First-principles data

With the study of doping limits (r2SCAN, against HSE06's band edges), we obtain for alpha-CdP<sub>2</sub> a CBM energy minus n-type Fermi-level pinning energy of -0.05 eV, a p-type pinning level E<sub>pin</sub> − E<sub>VBM</sub> of -0.34 eV and a lower of the two doping limits, each measured into the gap from its band edge of -0.34 eV.
With an estimate of Ce³⁺'s light (PBEsol ΔSCF and a learned potential's force constants), we obtain for CaSiN<sub>2</sub> (P2<sub>1</sub>2<sub>1</sub>2<sub>1</sub>, orthorhombic) an estimated ΔE<sub>Stokes</sub>(Ce³⁺) of 0.27 eV and an estimated PL linewidth of each Ce(III) doublet component at room temperature of 217 meV.
Calculations on CeTl<sub>2</sub>LiF<sub>6</sub> (Fm-3m, cubic) with r2SCAN+U yield an E<sub>form</sub> of -3.09 eV per atom.
With rev-vdW-DF2, we obtain for Ta7PdTe (P4/nmm) a mean atomic volume of 18.7 Å^3/atom.
Calculations on the (10-11) surface of Sc15VRu8OsPt7 (R3m) with PBEsol yield a γ<sub>surf</sub> of 2.14 J/m^2.
Calculations on R-MnO<sub>2</sub> with r2SCAN+U yield a largest local moment of 2.59 μB, a magnetic polarization J of 0.00 T and a lowest energy among non-FM spin configurations, referenced to FM of -25 meV per magnetic atom. When MnO2 (rutile, P42/mnm) is measured, the ordered moment is 2.34 μB (for Mn, neutron scattering).
With r²SCAN, we obtain for Zr<sub>4</sub>CsN<sub>5</sub> (R-3m, rhombohedral) a shear modulus of elasticity of 91 GPa and an elastic modulus (E) of 229 GPa.
Calculations on WAlCsSi<sub>2</sub>N<sub>5</sub> (P3m1, trigonal) with r2SCAN+rVV10 yield a density ρ of 3.77 g/cm3, an energy relative to competing phases of 61 meV/atom and a D(E<sub>F</sub>) of 0.19 per eV per atom.
With r²SCAN, we obtain for In<sub>8</sub>Rh<sub>3</sub>Li<sub>5</sub> (Pm-3m, cubic) a magnetization M of 0.00 μ_B/atom.
With r²SCAN, we obtain for Gd2W4O15 (P21/c) a computed E<sub>g</sub> of 4.40 eV.
With r²SCAN, we obtain for a Ga<sub>2</sub>Hf<sub>2</sub>N(0001) slab (P6<sub>3</sub>/mmc, hexagonal) an E<sub>vac</sub> − E<sub>F</sub> of 4.39 eV.
With r²SCAN, we obtain for Pt<sub>3</sub>Tc (Pm-3m, cubic) a density ρ of 18.49 g/cm3, an energy relative to competing phases of 134 meV/atom, an atomisation energy per atom of 5.87 eV per atom and a D(E<sub>F</sub>) of 0.87 per eV per atom.
Calculations on Rh<sub>4</sub>NbTe (I4/mmm, tetragonal) with r²SCAN yield a shear modulus of elasticity of 46 GPa and an elastic modulus (E) of 111 GPa.
With HSE06+D3, we obtain for ZnLi<sub>2</sub>Rb<sub>3</sub>AsTe<sub>2</sub> (Pmmn, orthorhombic) a computed E<sub>g</sub> of 1.99 eV.
With HSE06, we obtain for RuNaK<sub>2</sub>O<sub>5</sub> (P3<sub>1</sub>, trigonal) a computed minimum direct band gap of 1.90 eV.
Calculations on a La<sub>3</sub>Si<sub>2</sub>O(110) slab (C2/c, monoclinic) with r²SCAN (remark: on (110), with the saddle 0.07 eV below the gas) yield an activation barrier E<sub>a</sub> for dissociative adsorption of H<sub>2</sub>(g) calculated with the r2SCAN functional of 0 eV.
With r²SCAN, we obtain for Pd<sub>2</sub>YSi (Pnma, orthorhombic) a density ρ of 7.82 g/cm3, an energy relative to competing phases of -12 meV/atom, an atomisation energy per atom of 5.25 eV per atom and a D(E<sub>F</sub>) of 0.36 per eV per atom.
Calculations on Tb3IrTe2 (C2/m, monoclinic) with r²SCAN yield a mean atomic volume of 28.0 Å^3/atom.
Calculations on Cu4Be (P21/m) with r²SCAN yield a density ρ of 8.09 g/cm3, an energy relative to competing phases of 34 meV/atom and a D(E<sub>F</sub>) of 0.29 per eV per atom.
Calculations on Fe4Ir3Al (Pmmm) with r²SCAN yield a magnetization M of 1.74 μ_B/atom.
Calculations on BiTlPt (F-43m, cubic) with r2SCAN+rVV10 yield a density ρ of 13.56 g/cm3, an atomisation energy per atom of 3.80 eV per atom and a D(E<sub>F</sub>) of 0.412 per eV per atom.
Calculations on the (100) surface of Pb2UO5 (P2/c) (against: water) with r2SCAN+rVV10 yield an E<sub>vac</sub> − E<sub>VBM</sub> (semilocal DFT) of 5.45 eV and a semi-local DFT electron affinity (EA) of 3.81 eV.
Calculations on the (110) surface of InAlS2 (I4/mcm) with r2SCAN+rVV10 (remark: perhaps lowered by a distortion) yield a γ<sub>surf</sub> of 0.72 J/m^2.
Calculations on NiBe<sub>11</sub>Se<sub>12</sub> (Fdd2, orthorhombic) with HSEsol yield a mean atomic volume of 14.5 Å^3/atom.
With r²SCAN, we obtain for Mo<sub>2</sub>TiB<sub>4</sub> (Immm, orthorhombic) a magnetization M of 0.00 μ_B/atom.
With r²SCAN, we obtain for Pt<sub>2</sub>NiO<sub>6</sub> (Pnnm, orthorhombic) (spin polarisation off) a mean atomic volume of 10.0 Å^3/atom.
With r²SCAN, we obtain for Al<sub>8</sub>GaN<sub>9</sub> (P3m1, trigonal) a shear modulus of elasticity of 130 GPa and an elastic modulus (E) of 324 GPa.
Calculations on Cu7O8 (C2/m) with r2SCAN+U+rVV10 yield a density ρ of 6.02 g/cm3 and a D(E<sub>F</sub>) of 0.139 per eV per atom.
With r²SCAN, we obtain for Ca3YS4 (Pmmm) a magnetization M of 0.00 μ_B/atom.
Calculations on InCsO<sub>2</sub> (I-42d, tetragonal) with r²SCAN yield a magnetization M of 0.00 μ_B/atom.
With the study of a defect in DD-RSH-CAM (with r2SCAN+rVV10's lattice and size correction), we obtain for the H interstitial in InAs<sub>3</sub>O<sub>9</sub> (R-3m, rhombohedral) a DD-RSH-CAM donor level of H<sub>i</sub> below the conduction band minimum of 0.06 eV, a DD-RSH-CAM energy separation between the deepest defect level and the nearer of the VBM and CBM of 0.06 eV and a DD-RSH-CAM defect formation energy of the +1 hydrogen interstitial at the valence band edge (relative to gaseous H<sub>2</sub>) of -4.42 eV.
With r²SCAN, we obtain for LiKC<sub>2</sub> (Pmmn, orthorhombic) a density ρ of 1.75 g/cm3, an energy relative to competing phases of 68 meV/atom and an atomisation energy per atom of 4.41 eV per atom.